Calculated properties

[DFT (r2SCAN)] BaSrMgB₂S₆ in Cm, under biaxial strain of -1% in the (100) plane: longest distance from B to its first shell of neighbours = 1.824 Å, strain normal to the (100) plane = 0.722 %
[DFT (r2SCAN)] SrNiF₆ in R3̄m, under biaxial strain of -4.5% in the (112̄0) plane: mean in-plane stress, positive in tension = -8.229 GPa
[DFT (r2SCAN)] HfSiO4 in P21/m: volume = 11 Å³ per atom [expt.: HfSiO4 (I41/amd): volume 10.73 Å³/atom (diffraction)]
[DFT (PBEsol)] Ba₂CdB₂O₆ in C2/m: volume = 13 Å³ per atom